Q: What does DFT (r2SCAN) give for BaScAlB2O7 (No. 146)?
A: The volume is 16.1 Å³/atom.

Task: estimate the MACE-MPA-0 (machine-learned potential) result for Na2SiO3 (Cmc21).
Answer: volume 13.4 Å³/atom
Measurements on Na2SiO3 (Cmc21) find a volume of 12.58 Å³/atom (diffraction).